DFT results

Formula & Symmetry & Case & Functional & Remark & Calculated smallest direct gap [eV] & expt. \\
\hline
TiSi$_3$C$_4$ & P3m1, no. 156 & at 4.5 GPa & r2SCAN & - & 1.700 & - \\
Y$_2$WO$_6$ & Ccce, no. 68 & - & PBE0@PBE & - & 5.327 & - \\
2H-WSe2 & P63/mmc & -2% biaxial strain in the (0001) plane & HSE06 & doubtful: the step to a band edge, which was taken from another method's bands, may not hold here & 2.347 & unstrained WSe2 (2H, P63/mmc): smallest direct gap = 1.78 eV (single crystal, 117 K, A exciton series limit, n = 2 to 5, thickness above 200 nm, exciton absorption series) \\
Rb2PtCl6 & Fm-3m & keeping the K2PtCl6 lattice & GW (G₀W₀@PBE) & - & 3.967 & - \\
MgZn3S4 & Pmm2 & +2% biaxial strain in the (001) plane & HSE06@PBE & - & 3.211 & Zn0.75Mg0.25S (alloy, P63mc): band gap = 3.95 eV (film, 300 K, optical transmission) \\
SrHfCO & R3m, no. 160 & -2.4% biaxial strain in the (0001) plane & HSE06@PBE & - & 1.573 & - \\
Li2BiNbO6 & Amm2 & +3% uniaxial strain along [010] & B3LYP & - & 2.240 & - \\
NaNbO3 & R3m & -1.5% biaxial strain in the (0001) plane & HSE06 & - & 4.763 & unstrained NaNbO3 (Pbcm): smallest direct gap = 4.45 eV (295 K, spectroscopic ellipsometry) \\
In$_3$BN$_4$ & P3m1, no. 156 & - & PBE0@PBE & - & 1.671 & - \\
Mg2AsBr & R3m & pressurized to 8 GPa & HSE06@PBE & - & 1.109 & - \\
Cd$_2$ZnSe$_3$ & I-4m2, no. 119 & - & PW91 & - & 0.693 & Cd2ZnSe3 (alloy, P63mc): band gap = 1.99 eV (295 K, photoluminescence) \\
MgZnSnGeO6 & R3, no. 146 & - & PBEsol & - & 2.419 & - \\